First-principles data

formula, space group, case, expt., functional, remark, calculated minimum direct band gap [eV]
Ba2HfZrO6, P4/mmm, -1.6% biaxial strain in the (110) plane, -, HSE06@PBE, -, 5.289
CdZn3Te4, P3m1, +1% uniaxial strain along [0001], -, r²SCAN, -, 1.273
BAlAs2, P3m1, -, -, LDA (VWN), -, 0.264
ordered Ge0.75Si0.25, P-4m2, -1.5% uniaxial strain along [100], -, GFN1-xTB (tight binding), doubtful: the gap is so narrow that the bands may be crossed or inverted, 0.219
Y2HfGeO7, Cm, at 2.5 GPa, -, r²SCANh, -, 3.834
Ge3N4, P31c, -2.4% biaxial strain in the (0001) plane, -, HSE06@PBE, -, 3.941
B5P3As2, R3m, +3% biaxial strain in the (0001) plane, -, SCAN, -, 2.708
Sr2BiNbO6, Amm2, -, -, HSE06@PBE, -, 4.730
Cd2Sn3O8, C2/m, -, -, HSE06@PBE, -, 2.756
Ga5AlAs6, C222, -2% biaxial strain in the (001) plane, -, HSE06@PBE, -, 1.133
cadmium metastannate, C2/m, +1% biaxial strain in the (010) plane, unstrained CdSnO3 (Pnma): optical gap = 3.0 eV (at an unstated temperature), LDA, -, 0.424
Ce2SnSiO8, I-4m2, -, -, PBE0, -, 3.698